DFT results

When H2CdO2 (P-3m1) is measured, the band gap is 4.45 eV (nanostructure, 40 nm, optical absorption). Calculations on H2CdO2 [P-3m1] (-1% biaxial strain in the (0001) plane) with HSE06@PBE yield a theoretical band gap of 3.4 eV. With HSE06@PBE, we obtain for tetragonal Al₂GaSbAs₂ [I4̄m2] (at p = 4 GPa) a theoretical band gap of 1.7 eV. Calculations on monoclinic GaCo₂LiO₄ [C2/m] ((001) plane strained biaxially by +2%) with WC yield a theoretical band gap of 0.0 eV. In the lab, InSe (P-6m2) shows a band gap of 1.31 eV (4 K, near-band-edge photoluminescence peak). Calculations on ε-InSe [P6̄m2] with PBE+D4 yield a theoretical band gap of 0.3 eV. Calculations on rhombohedral WLa₂MgO₆ [R3̄] ((112̄0) plane strained biaxially by +3.6%) with LDA yield a theoretical band gap of 0.0 eV. With HSE06@PBE, we obtain for orthorhombic ZrHf₃O₈ [Pmm2] ((001) plane strained biaxially by +1.6%) a theoretical band gap of 6.1 eV. With PBE, we obtain for orthorhombic NiFe₄ [Fmmm] a theoretical band gap of 0.0 eV. With HSE06@PBE, we obtain for Cs4ZnCl6 [Im-3m] a theoretical band gap of 5.3 eV. With PBE, we obtain for CoCuAl [Pm] (at 5 GPa) a theoretical band gap of 0.0 eV. With HSE06@PBE, we obtain for trigonal W₄Se₇Te [P3m1] ((0001) plane strained biaxially by -1.2%) a theoretical band gap of 1.1 eV. With HSE06@PBE, we obtain for Zn6MoWN8 [Pm] (+0.5% biaxial strain in the (010) plane) a theoretical band gap of 3.7 eV. In the lab, unstrained SnZnCu2Se4 (tetragonal, I-4) shows a band gap of 1.0 eV. Calculations on kesterite-type SnZnCu₂Se₄ (uniaxially strained by -1.5% along [001]) with PBEsol yield a theoretical band gap of 0.0 eV. Calculations on triclinic Al₄PAsSb₂ [P1] (keeping the Ga₄PAsSb₂ lattice) with PBE yield a theoretical band gap of 0.7 eV. With r2SCAN, we obtain for Mo4S4SeTe3 [Pm] (+0.5% biaxial strain in the (001) plane) a theoretical band gap of 0.8 eV. Measurements on MoTe2 (P21/m) find a band gap of 0.01 eV (film, 1 layer, Arrhenius fit of resistance near charge neutrality). With PBE+D3(BJ), we obtain for 1T'-MoTe₂ ((001) plane strained biaxially by +3%, remaining dimensions unchanged) a theoretical band gap of 0.0 eV. With HSE06@PBE, we obtain for monoclinic Li₂H₂SeO₅ [P2₁] a theoretical band gap of 6.2 eV. Calculations on monoclinic SnPb₂SeTe₂ [Cm] ((100) plane strained biaxially by -2.25%) with mBJ yield a theoretical band gap of 0.5 eV. With PBEsol, we obtain for hexagonal GeHfO₄ [P6̄m2] a theoretical band gap of 4.4 eV. In experiments on unstrained TaGe2 (C40, P6222), the band gap is 0 eV (a metal, no gap). Calculations on C40 TaGe₂ (uniaxially strained by +1.5% along [0001]) with r2SCAN yield a theoretical band gap of 0.0 eV. Calculations on trigonal YLaO₃ [P3m1] (uniaxially strained by -0.75% along [0001]) with HSE06 yield a theoretical band gap of 5.5 eV. With WC, we obtain for cubic Zr₃HfC₄ [Pm3̄m] (uniaxially strained by -1% along [111]) a theoretical band gap of 0.0 eV. Calculations on monoclinic MoFeCa₂O₆ [P2₁/c] with PBEsol (remark: doubtful) yield a theoretical band gap of 0.2 eV. As measured, unstrained SiC (β, sphalerite, F-43m) has a band gap of 2.3 eV (298 K). With SCAN, we obtain for 3C-SiC [F4̄3m] ((001) plane strained biaxially by -1%) a theoretical band gap of 1.6 eV. With r2SCAN+rVV10, we obtain for trigonal Ti₂S₂SeTe [P3m1] (keeping the Sn₂S₂SeTe lattice) a theoretical band gap of 0.0 eV.